First-principles data

According to r2SCAN, Ti6In2O (titanium indium oxide) in Fm-3m has a ν_VRH of 0.310, a longitudinal wave velocity of the polycrystalline aggregate of 5.926 km/s, a polycrystalline shear wave velocity of 3.111 km/s and a Debye temperature from elastic constants of 410.1 K.
At the r2SCAN level, Ba2Ge in Fm-3m shows a ν_VRH of 0.275, a longitudinal wave velocity of the polycrystalline aggregate of 2.852 km/s, a polycrystalline shear wave velocity of 1.588 km/s and a Debye temperature from elastic constants of 150.5 K.
According to PBEsol, AlB3N4 in P-43m has a ν_VRH of 0.196, an empirically predicted hardness HV of 36.58 GPa, a longitudinal wave velocity of the polycrystalline aggregate of 13.64 km/s, a polycrystalline shear wave velocity of 8.393 km/s and a Debye temperature from elastic constants of 1444 K.
According to r2SCAN, Ti3AlC (titanium aluminum carbide) in Pm-3m has a ν_VRH of 0.228, a longitudinal wave velocity of the polycrystalline aggregate of 8.541 km/s, a polycrystalline shear wave velocity of 5.067 km/s and a Debye temperature from elastic constants of 685.0 K. Experimentally, it has a Poisson's ratio of 0.25 (powder).